Computed values

| Crystal | Space group | Case | Method | Remark | Result | experimental value |
|---|---|---|---|---|---|---|
| Y3PdAg2 | #164 | - | HSE06 hybrid DFT | - | calculated band gap Eg 0.00 eV | - |
| AlP | P42/mnm | - | PBEsol on HSE06 bands + spin-orbit coupling | - | mean mobility of electrons over crystal directions at 300 K 415.3 cm²/Vs; μe,ab (300 K) 417.8 cm²/Vs; electron mobility along the c axis at 300 K 410.3 cm²/Vs; average electron mobility in the strained plane at 300 K 414.1 cm²/Vs; 300 K electron mobility, perpendicular to the plane of strain 417.8 cm²/Vs; hole mobility μh at 300 K (averaged over directions) 129.7 cm²/Vs | AlP (phase not stated): electron mobility 80 cm²/(V s) (300 K, maximum (intrinsic or purest) value); AlP (sphalerite): electron mobility 80 cm²/(V s) (298 K); AlP (zincblende, F-43m): electron mobility 80 cm²/(V s) (300 K, high purity) |
| BeHg3TeS3 | #160 | under uniaxial strain of -1.6% in the [1-100] direction | MACE-MPA-0 (machine-learned potential) | - | volume per atom 25.5 Å³ per atom | - |
| VIr3 | Pm-3m | - | PBEsol+DMFT | - | max. long-lived d moment (PM state) 0.147 μ_B; largest unscreened (instantaneous) d-shell local moment 1.819 μ_B; quasiparticle mass enhancement 1/Z 1.095 | - |
| Sc2Cu2C | #166 | constrained to the Sc2Ag2C lattice | r2SCAN meta-GGA | - | electronic density of states near the Fermi level (within about 0.2 eV) 0.422 states/eV per atom; ħω_p (directional average) 3.001 eV; ħω_p,ab 3.426 eV; c-axis Drude plasma frequency 1.881 eV; direction-averaged ρλ 22.60 10⁻¹⁶ Ω m²; in-plane ρ0 × λ (⊥ c) 17.89 10⁻¹⁶ Ω m² | - |
| scheelite-type calcium molybdate | - | - | DFT-LDA | doubtful: it includes the strain energy of another functional's geometry | formation enthalpy -2.92 eV atom⁻¹ | formation enthalpy -1546.8 kJ/mol (298 K) |
| ordered Mg0.25Zn0.75S0.5Se0.5 | #6 | - | DFT-LDA | - | formation enthalpy -0.89 eV atom⁻¹ | - |
| HgF2 | Fm-3m | - | DFT (PBEsol) | - | volume per atom 14.2 Å³ per atom | volume 14.17 Å³/atom (diffraction) |
| CaZn2 | Imma | - | r2SCAN meta-GGA | - | formation enthalpy -0.31 eV atom⁻¹ | formation enthalpy -22.5 kcal/mol (298 K) |
| Ba2ZnO2I2 | #12 | constrained to the Sr2ZnO2I2 lattice | HSE06 hybrid DFT | - | calculated min. direct gap 4.887 eV | - |
| Ba2Cu2Cd2S5 | #12 | under uniaxial strain of -2% in the [001] direction | DFT-LDA | - | calculated band gap Eg 1.14 eV | unstrained Ba2Cu2Cd2S5 (C2/m): band gap 2.21 eV (UV-vis diffuse reflectance) |
| NbRuPdCu | Pmmm | - | MACE-MPA-0 (machine-learned potential) | without LO-TO splitting | highest phonon wavenumber at q = 0 (without LO–TO splitting) 227 cm⁻¹ | - |
| chalcopyrite cadmium silicon phosphide | - | - | r2SCAN meta-GGA | - | calculated band gap Eg 1.61 eV | band gap 2.2 eV (chalcopyrite, 0 K) |
| Mg3Zr2TiN6 | #12 | - | r²SCAN+SOC | - | calculated band gap Eg 1.11 eV | - |
| ScW2Si2 | #127 | - | r²SCAN+SOC | - | electronic density of states near the Fermi level (within about 0.2 eV) 0.534 states/eV per atom | - |
| cubic CdO2 | Pa-3 | - | MACE-MPA-0 (machine-learned potential) | - | volume per atom 13.0 Å³ per atom | - |
| HfCuNi3Zn | R3m | - | r2SCAN meta-GGA | - | electronic density of states near the Fermi level (within about 0.2 eV) 0.597 states/eV per atom | - |
| KBaSF | #129 | - | DFT-LDA | - | volume per atom 23.6 Å³ per atom | - |
| W2Al | #140 | - | r2SCAN meta-GGA | - | electronic density of states near the Fermi level (within about 0.2 eV) 0.515 states/eV per atom; isotropic shear modulus μ (Hill approximation) 119.4 GPa; Young's modulus (Voigt–Reuss–Hill average) 308.6 GPa; second-order elastic constant C11 377.0 GPa; second-order elastic constant C12 219.8 GPa; second-order elastic constant C13 153.7 GPa | - |
| HfSiC2 | #186 | at a pressure of 5 GPa | DD-r²SCANH | - | calculated band gap Eg 1.76 eV | - |
| CuMg2AlS4 | I-42m | - | r²SCAN+D3(BJ)-ATM | - | highest zone-center phonon frequency of the computed cell 431.4 cm⁻¹ | - |
| Zr2NbAu | #123 | - | r2SCAN meta-GGA | - | electronic density of states near the Fermi level (within about 0.2 eV) 0.973 states/eV per atom | - |
| La6MoO12 | #148 | +0.75% isotropic strain within the (10-10) plane | DFT (PBEsol) | - | energy relative to the unstrained structure 1.099 meV per atom; average in-plane stress (σxx + σyy)/2 (tensile > 0) 1.486 GPa | - |
| ordered Ba0.5Sr2.5OS2 | #8 | - | evGW@r²SCAN | - | calculated band gap Eg 4.40 eV | - |
| ordered LiAlSe1.5Te0.5 | #5 | - | SevenNet-0+D3(BJ) (machine-learned potential) | - | volume per atom 23.9 Å³ per atom | - |
| Ga4AlAs5 | R3m | - | r²SCAN+rVV10 | - | reciprocal of the direction-averaged inverse hole effective mass 0.142 m_0 | - |
| Cu3AuF8 | #12 | - | rVV10 | not the ground state | highest zone-center phonon frequency of the computed cell 498.6 cm⁻¹; largest atomic spin magnetic moment 0.703 μ_B; ΔE_mix vs. Cmce AuF2 and Cmce CuF2 2.984 meV per atom | - |
| CsPb2F5 | #139 | +1.6% [100] uniaxial strain, lateral dimensions fixed | r2SCAN meta-GGA | - | average nearest-neighbor distance ⟨dNN⟩ 2.456 Å; shortest center-to-vertex distance in the Pb coordination polyhedron 2.309 Å; maximum first-shell bond length around lead 2.429 Å | - |
| NbVF6 | #139 | under uniaxial strain of +0.5% in the [110] direction | DFT (PBEsol) | - | average lateral strain -0.033 % | - |
| La2CuAgPt4Zn4 | #10 | - | DFT (PBEsol) | - | volume per atom 17.5 Å³ per atom | - |
| AgAuN4Te2 | #2 | - | r²SCAN+D3(BJ) | - | formation enthalpy 0.05 eV atom⁻¹ | - |
| ordered PbSi1.5Ge2.5 | #160 | constrained to the Sn2Si3Ge5 lattice | HISS+SOC | - | calculated band gap Eg 0.00 eV | - |